Crystal  Symmetry  Method  Atomic volume [Å3/atom]  lab value
intermetallic SnCu  P6/mmm  PET-OMat-S (machine-learned potential)  19.7  SnCu (P63/mmc): volume = 19.33 Å³/atom (diffraction)
tetradymite Bi2Te2S  -  LDA  30.2  volume = 32.29 Å³/atom (diffraction)
nickel bismuth telluride (Ni5BiTe2)  I4/mmm  rVV10  18.5  -
CuPt-ordered InP0.5As0.5  -  PBEsol  26.8  -